DFT results

Formula; Symmetry; Theory; Result; measured
TlAlO2; R32; r2SCAN meta-GGA; "minimum Al–O interatomic distance 1.76 Å; minimum Tl–O interatomic distance 2.74 Å"; -
Mg4Pd2Ag3; P-3m1; r2SCAN meta-GGA; "λ_dip (reflectance) 450 nm; dip reflectivity R_dip 43 %"; -
magnesium carbonate; P321; r2SCAN meta-GGA; volume per atom 9.4 A^3/atom; MgCO3 (R-3c): volume = 9.32 Å³/atom (diffraction)
Mn3CAs; Cmcm; r2SCAN meta-GGA; bulk modulus 95 GPa; -
alpha-sodium manganese(III) oxide; -; HSE06 hybrid DFT; highest Mn on-site moment magnitude within atom-centered spheres 3.32 μ_B; ordered moment = 2.92 μB (for Mn, neutron powder diffraction)
FrCuInF6; Imma; r2SCAN meta-GGA; "mean Bader atomic volume of francium 43.1 Å^3; mean Bader atomic volume of copper 8.7 Å^3; mean Bader atomic volume of indium 11.2 Å^3; mean Bader atomic volume of fluorine 15.4 Å^3"; -
Fr2NbIBr5; I4mm; HSE06 hybrid DFT; calculated minimum direct energy gap 1.22 eV; -
BaBi2O5; Cmcm; r2SCAN meta-GGA; "absorptance averaged over the solar spectrum in the opaque limit 73 %; visible light transmission (VLT) through a 10 nm film 87 %; width of the hyperbolic region 0.62 eV; mean imaginary part of the interband dielectric function from 800 to 2500 nm 10"; -
ZrTaNb14; Cmmm; r2SCAN meta-GGA; "real dielectric function ε_1(633 nm) -3.7; imaginary permittivity ε″ at 633 nm 15"; -
Ca2PdAl6; P-3m1; r2SCAN meta-GGA; ρλ figure of merit along the worst transport axis 15.9 ×10⁻¹⁶ Ω m²; -
Rb3ICl2; P-3m1; r²SCAN+rVV10; "E_above_hull 15 meV/atom; cohesive energy E_c 3.17 eV per atom; calculated density 3.21 g/cm³; ΔH_f (incl. SOC) -2.072 eV per atom"; -
Ru3PtAl4; Pmmm; r2SCAN meta-GGA; "λ_dip (reflectance) 660 nm; dip reflectivity R_dip 37 %"; -
Nd2GeB2O8; Pbcn; r2SCAN meta-GGA; "mean Bader effective charge Q_B of Nd 2.29 e; mean Bader effective charge Q_B of Ge 2.47 e; mean Bader effective charge Q_B of B 2.42 e; mean Bader effective charge Q_B of O -1.49 e"; -
IrSCl; P3m1; r²SCAN+rVV10 shifted to the HSE06 gap; "photon energy hν at the 1 per micron onset of direct absorption 2.87 eV; calculated absorption onset energy minus bandgap 0.19 eV; photon energy hν at the 10 per micron onset of direct absorption 2.98 eV; coefficient of direct absorption for 589 nm light 0.00 per μm; limiting efficiency of a 0.5-micrometre-thick solar cell based on the direct absorption spectrum 5.7 %"; -
Ba2NiF6; I4/mmm; HSE06 hybrid DFT; calculated minimum direct energy gap 6.26 eV; -
SrPdAl3; Pnma; r2SCAN meta-GGA; "width of the hyperbolic region 0.00 eV; mean imaginary part of the interband dielectric function from 800 to 2500 nm 38"; -
Ba4YNp3O12; C2/m; r²SCAN+U; "mean Bader effective charge Q_B of Ba 1.58 e; mean Bader effective charge Q_B of Y 2.21 e; mean Bader effective charge Q_B of Np 2.52 e; mean Bader effective charge Q_B of O -1.34 e"; -
WMn8Ru3; P3m1; r2SCAN meta-GGA; "Drude plasma energy ħΩ_p 1.46 eV; r.m.s. Fermi speed 1.15 ×10⁵ m/s; ρ_0λ product 29.9 ×10⁻¹⁶ Ω m²; minimum plasma frequency 1.04 eV; maximum plasma frequency 1.63 eV; ρ × λ (best axis) 24.5 ×10⁻¹⁶ Ω m²"; -
Ag2CrF7; C2/c; r²SCAN+U; "mean Bader atomic volume of silver 16.6 Å^3; mean Bader atomic volume of chromium 6.7 Å^3; mean Bader atomic volume of fluorine 12.0 Å^3"; -
Ba6Te3SeS2; C2/m; r²SCAN+rVV10; splitting of the top two valence bands 0.00 eV; -
TaNi4Cu; F-43m; r2SCAN meta-GGA; bulk modulus 234 GPa; -
CaGa2Br4; C2/m; r²SCAN+rVV10; "mean Bader effective charge Q_B of Ca 1.56 e; mean Bader effective charge Q_B of Ga 0.65 e; mean Bader effective charge Q_B of Br -0.72 e"; -
Mg6Sn2Ge; Immm; r2SCAN meta-GGA; bulk modulus 49 GPa; -
CrSnGeO6; P42nm; r²SCAN+U shifted to the HSE06 gap; "calculated absorption onset energy minus bandgap 0.05 eV; photon energy hν at the 10 per micron onset of direct absorption 2.35 eV; coefficient of direct absorption for 589 nm light 1.6 per μm; limiting efficiency of a 0.5-micrometre-thick solar cell based on the direct absorption spectrum 20.6 %"; -